| compound | symmetry | theory | remark | E_f [eV atom⁻¹] | measured |
|---|---|---|---|---|---|
| HfZrRe4 | F-43m | AM05 | - | -0.32 | - |
| SrAu4P2 | R-3m, No. 166 | SCAN | doubtful: it includes the strain energy of another functional's geometry | -0.34 | - |
| ScTa2 | Fd-3m | LDA | - | 0.22 | - |
| HgBe4Se4Te | Imm2 | HSE06 | - | -0.67 | - |
| Ca2Zr3O8 | C2/m, No. 12 | r2SCAN | - | -3.58 | - |
| Ba8CuAu3 | C2/m | r2SCAN | - | -0.40 | - |
| Ag3GeS4 | I-42m, No. 121 | r2SCAN+SOC | - | -0.25 | - |
| ordered Ga0.5Al0.5As | P2_1/m, No. 11 | r2SCAN-L | - | -0.31 | - |
| ordered MoSi0.5Ge0.5 | Amm2, No. 38 | PET-OMAD-S (machine-learned potential) | - | -0.19 | - |
| Mg4NbS4O | Cm, No. 8 | r2SCAN | - | -1.49 | - |
| MgYCuZn | F-43m, No. 216 | r2SCAN | - | -0.28 | - |
| TaCoRh2 | P4/mmm, No. 123 | LDA | doubtful: it includes the strain energy of another functional's geometry | -0.50 | - |
| MoAgCu2 | Pmm2, No. 25 | HSE06 | - | 0.52 | - |
| ZnAlB4 | Immm | r2SCAN | - | 0.10 | - |
| Mg2YCu2 | I4/mmm, No. 139 | r2SCAN+rVV10 | - | -0.12 | - |
| TiNi6Cd | P4/mmm, No. 123 | r2SCAN+rVV10 | - | -0.17 | - |
| SrNi2B2N | I4/mmm, No. 139 | TM | - | -0.56 | - |
| ordered Mg0.5Zn0.25Cd0.25Se | Cm, No. 8 | LDA | - | -0.91 | - |
| TiTaW2Mo4 | P4/mmm | rSCAN | doubtful: it includes the strain energy of another functional's geometry | -0.13 | - |
| K2SbO3F | I4mm, No. 107 | RPA@r2SCAN | - | -2.02 | - |
| ordered FrZn0.5Cd0.5I3 | P-3m1, No. 164 | r2SCAN | - | -1.25 | - |
| scheelite-type ScVO4 | I41/a | RPA@r2SCAN | - | -2.99 | - |
| LaTeF | P4/nmm | PET-MAD-S 1.6 (machine-learned potential) | - | -3.07 | - |
| Bi2Te2Se | Immm, No. 71 | r2SCAN | - | -0.24 | Bi2Te2Se (R-3m): formation enthalpy = -101.6 kJ/mol (powder, 298 K, EMF of concentration cells) |
| Cu4Zn2SiGeS8 | Pm | PBEsol | - | -0.55 | - |
| ordered Mg0.75Cd0.125Zn0.125 | I4/mmm, No. 139 | PBEsol | - | -0.03 | - |
| MgYAuGa | F-43m, No. 216 | PBEsol | - | -0.66 | - |
| Ge2Bi2Te5 | R3m | LDA | - | -0.13 | Ge2Bi2Te5 (P-3m1): formation enthalpy = -210 kJ/mol, or -0.2418 eV/atom (powder, 298 K, EMF of concentration cells) |
| Ag2Te2Se | C2/m, No. 12 | HSE06 | - | 0.02 | - |
| Cd4HgSe5 | I-4m2 | PBEsol | - | -0.49 | - |
| CsGaS2-mC16 | C2/c, No. 15 | PBEsol | - | -1.09 | - |
| Hf2NbCN2 | Imm2 | SevenNet-l3i5 (machine-learned potential) | - | -1.35 | - |